[hybrid DFT (HSE06)] Ag2O3 (Fdd2), +3% uniaxial strain along [001]: lowest Γ-point phonon frequency excluding acoustic modes (imaginary reported as negative) = 116.5 cm^-1
[vdW-DF-cx] CsRbK2Cd4As4 (C2/m), +2.4% uniaxial strain along [001], other dimensions held: calculated band gap E_g = 0.00 eV
[DD-RSH-CAM] Sr2ThLi2Te5 (#12): calculated band gap E_g = 1.62 eV
[DFT-LDA] NiZrF6 (R-3): maximum spin magnetic moment on a single atom = 1.685 Bohr magnetons
[PET-OMAD-S (machine-learned potential)] Nb5W3 (#123): G_VRH = 54.06 GPa, E_Hill = 148.3 GPa, elastic constant C11 = 279.8 GPa, elastic constant C12 = 153.7 GPa, elastic constant C13 = 148.9 GPa, elastic constant C33 = 275.0 GPa
[DFT (r2SCAN)] MgS (#160) (remark: without LO-TO splitting): highest phonon wavenumber at q = 0 (without LO–TO splitting) = 400 cm^-1 [experiment: MgS (Fm-3m): highest zone-centre phonon 240 cm⁻¹ (infrared spectroscopy)]
[PET-OMAD-S (machine-learned potential)] TlHfS2Cl (#11), -3% uniaxial strain along [010]: E_strained − E_unstrained = 5.783 meV atom⁻¹, uniaxial stress (tension positive) = -2.469 GPa
[DFT (r2SCAN)] ordered Sc0.4In0.4Al0.2N (#160), on the lattice of Sc2Ga2AlN5 (remark: without LO-TO splitting): highest phonon wavenumber at q = 0 (without LO–TO splitting) = 779 cm^-1
[DFT (r2SCAN)] NaBeP (#187): ΔH_f = -0.57 eV per atom
[r2SCAN+D3(BJ)] BaZrSi2O7 (C2): CBM effective mass = 2.51 mₑ
[DFT (PBEsol)] Ti2VAu (#131): V/N = 15.2 A^3/atom
[DFT (r2SCAN)] Hf2SnNbO8 (Cmm2): ΔH_f = -2.99 eV per atom
[DFT (r2SCAN)] ordered W0.5Mo0.5Pt2 (#123), +0.8% uniaxial strain along [001]: mean lateral strain ε_lat = -0.247 %
[PET-OMAD-S (machine-learned potential)] GaPO4 (#20): G_VRH = 22.70 GPa, E_Hill = 46.81 GPa, Poisson's ratio ν_H in the Hill approximation = 0.031, longitudinal sound velocity v_l (polycrystalline) = 3.827 km s⁻¹, v_t (polycrystal) = 2.663 km s⁻¹, Debye temperature from elastic constants = 355.5 K
[DFT-LDA] β-cristobalite SiO2 (#122), -0.8% biaxial strain in the (001) plane: calculated minimum direct band gap = 5.801 eV [experiment: unstrained SiO2 (P42/mnm): optical gap 8.75 eV (single crystal, 290 K, optical absorption threshold)]
[PBEsol+DMFT] ordered Nb0.4Ta0.6 (#12): largest lasting magnetic moment of any d shell in the paramagnetic regime = 0.128 Bohr magnetons, largest instantaneous d-shell magnetic moment = 1.732 Bohr magnetons, quasiparticle mass enhancement = 1.047
[vdW-DF3-opt2] Ni2MoWGe4Si4 (C222), on the lattice of Ti2MoWGe4Si4: density of electronic states g(E) within roughly 0.4 eV on either side of the Fermi level = 0.672 states/eV per atom
[DFT (PBEsol)] Ca2ZnPtN (#123): elastic constant C33 = 178.3 GPa, elastic constant C44 = 45.93 GPa, directionally averaged bare plasma frequency = 4.432 eV, basal-plane Drude plasma energy ħω_p = 4.186 eV, ħω_p,c = 4.885 eV, orientationally averaged ρλ figure of merit = 14.42 10⁻¹⁶ Ω m²
[DFT-LDA] PdAgN2 (#194): density of electronic states g(E) within roughly 0.2 eV on either side of the Fermi level = 0.782 states/eV per atom
[hybrid DFT (HSE06)] Sr2NiZnN (#123): compression modulus = 58 GPa
[DFT-LDA] PtSi4C4Sn (P3m1), +1.5% biaxial strain in the (11-20) plane, other dimensions held: density of electronic states g(E) within roughly 0.2 eV on either side of the Fermi level = 0.150 states/eV per atom
[DFT (r2SCAN)] VNbMo4 (P-3m1): lowest Γ-point phonon frequency excluding acoustic modes (imaginary reported as negative) = 189.0 cm^-1
[DFT (r2SCAN)] ordered MgS0.5Se0.5 (#115), +1.5% biaxial strain in the (100) plane: lowest Γ-point phonon frequency excluding acoustic modes (imaginary reported as negative) = 108.1 cm^-1, mean phonon thermal conductivity κ_ph at a temperature of 300 K = 20.49 W/m-K, phonon thermal conductivity perpendicular to the c-axis at 300 K = 21.99 W/m-K, c-axis lattice thermal conductivity at 300 K = 17.48 W/m-K, average lattice thermal conductivity of the isotopically pure crystal at 300 K = 21.95 W/m-K
[hybrid DFT (HSE06)] ZrNbAl4 (P6/mmm): calculated band gap E_g = 0.00 eV
[DFT (PBEsol)] Na2LiSb (#216): ΔH_f = -0.47 eV per atom
[vdW-DF-cx] γ''-NbNi3: density of electronic states g(E) within roughly 0.2 eV on either side of the Fermi level = 0.422 states/eV per atom, mean Fermi velocity ⟨v_F⟩ = 4.020 10⁵ m/s
[DFT (r2SCAN)] Rb3BAs2 (#15), +1.8% shear strain between [001] and [010]: lowest Γ-point phonon frequency excluding acoustic modes (imaginary reported as negative) = 43.03 cm^-1, one-third of the trace of the high-frequency dielectric tensor = 4.197, orientationally averaged refractive index in the long-wavelength limit = 2.049
[DFT (r2SCAN)] Ti3N2 (R3m) (remark: doubtful: two programs disagree under PBEsol): ΔH_f = -1.58 eV per atom
[PBEsol+D3] gamma′-GaSe (R-3m), -3% biaxial strain in the (0001) plane: E_strained − E_unstrained = 16.77 meV atom⁻¹, mean biaxial stress (tension positive) = -3.882 GPa
[DFT (r2SCAN)] Pb3CdTeS3 (#47): ΔH_f = -0.56 eV per atom
[DFT (PBEsol)] CoPt2Al4 (R-3m), -1.2% biaxial strain in the (0001) plane: V/N = 14.3 A^3/atom
[DFT (PBEsol)] Ba4Y3LuO10 (#8): compression modulus = 91 GPa